Calculated properties

hexagonal FePb (space group P6/mmm, #191) | TM | total magnetic moment per atom 1.2 μ_B/atom
monoclinic CoPtBr6 (space group C2/m, #12), (110)-layered antiferromagnetic order | r2SCAN+rVV10 | total magnetic moment per atom 0.0 μ_B/atom
rhombohedral VSb3S8 (space group R-3m, #166), keeping the VSb3Se8 lattice | r2SCAN+D3(BJ) | total magnetic moment per atom 0.2 μ_B/atom
NiCo2HfO6 (space group R3), +0.8% biaxial strain in the (0001) plane | HSE06 | total magnetic moment per atom 0.2 μ_B/atom
VCo (space group Pm-3m), +3% uniaxial strain along [111] | WC | total magnetic moment per atom 0.9 μ_B/atom
trigonal BaFeS2O8 (space group P-3m1, #164), uniaxial strain ∥ [0001]: +1.5%, transverse dimensions constant | HSE06 | total magnetic moment per atom 0.3 μ_B/atom
triclinic C12H14MnN4O14 (space group P-1, #2), under 1 GPa | PBE0-1/3 | total magnetic moment per atom 0.1 μ_B/atom
tetragonal Hf3FeIr2 (space group P4/mmm, #123), biaxially strained by +1.2% in the (001) plane | PBEsol (remark: doubtful) | total magnetic moment per atom 0.1 μ_B/atom
Co2Cu2Ni (space group P1) | PBEsol | total magnetic moment per atom 0.7 μ_B/atom
orthorhombic Cr2Te (space group Cmcm, #63) | PBEsol (remark: doubtful) | total magnetic moment per atom 0.1 μ_B/atom
trigonal BaIrPtO6 (space group P312, #149), under biaxial strain of +1% in the (0001) plane, other dimensions fixed | r2SCAN+rVV10 | total magnetic moment per atom 0.3 μ_B/atom
V4Cd5O12 (space group C2/c) | PBEsol+SOC | total magnetic moment per atom 0.3 μ_B/atom
monoclinic MgV5O12 (space group C2, #5), uniaxial strain ε = -1% along [100] | HSE06 | total magnetic moment per atom 0.2 μ_B/atom
orthorhombic Cd3MnS3Se (space group Amm2, #38) | MS1 | total magnetic moment per atom 0.6 μ_B/atom
rhombohedral Ti7In4 (space group R-3m, #166) | PBEsol | total magnetic moment per atom 0.0 μ_B/atom
orthorhombic FeCo3Pd3 (space group Imm2, #44), under 4 GPa | r²SCAN (remark: doubtful: it relaxed to a cell whose proportions differ from the given one's by over 8%) | total magnetic moment per atom 1.4 μ_B/atom
NpBr4 (space group I41/amd), +1.5% biaxial strain in the (100) plane | r²SCAN | total magnetic moment per atom 0.6 μ_B/atom
hexagonal ZrNi2Cd3 (space group P6/mmm, #191), keeping the ZrNi2Zn3 lattice | r²SCAN | total magnetic moment per atom 0.0 μ_B/atom
hexagonal gallium ferrite (space group P63/mmc, #194), collinear uudd ordering | r2SCAN-L | total magnetic moment per atom 0.0 μ_B/atom; vs lab value: FeGaO3 (orthorhombic Pc2_1n, Pna21): saturation moment per atom 0.09 μB (ceramic, 5 K, vibrating sample magnetometry)
orthorhombic FeAu2In (space group Pmmm, #47), uniaxial strain ε = +3% along [100] | vdW-DF-C09 | total magnetic moment per atom 0.0 μ_B/atom
Ce2RhCuGe4 (space group Amm2) | vdW-DF2 | total magnetic moment per atom 0.1 μ_B/atom
orthorhombic FeCoNi6B4 (space group Amm2, #38), under 8 GPa | PBEsol | total magnetic moment per atom 0.2 μ_B/atom
cubic SrNiYTaO6 (space group F-43m, #216) | HSE06 | total magnetic moment per atom 0.2 μ_B/atom
orthorhombic Sc3FeO6 (space group Cmc21, #36) | LAK (remark: not the ground state) | total magnetic moment per atom 0.5 μ_B/atom
orthorhombic MnFe8Pt (space group Cmmm, #65) | r²SCAN | total magnetic moment per atom 2.5 μ_B/atom
orthorhombic MoCo5 (space group Cmmm, #65), biaxially strained by +3% in the (100) plane | r²SCAN | total magnetic moment per atom 1.2 μ_B/atom
orthorhombic Mn5Ga (space group Cmmm, #65) | PBEsol | total magnetic moment per atom 0.6 μ_B/atom
orthorhombic Fe2PtNi9 (space group Cmmm, #65), uniaxial strain ∥ [001]: +3%, transverse dimensions constant | PBEsol | total magnetic moment per atom 1.0 μ_B/atom
trigonal Mn2Fe3Al4 (space group P-3m1, #164), under 12 GPa | LDA | total magnetic moment per atom 0.5 μ_B/atom
KReF6 (space group Fm-3m) | PBEsol | total magnetic moment per atom 0.2 μ_B/atom
ilmenite-type manganese metagermanate (space group R-3, #148) | PBEsol+U | total magnetic moment per atom 0.0 μ_B/atom
copper aluminate spinel | WC | total magnetic moment per atom 0.1 μ_B/atom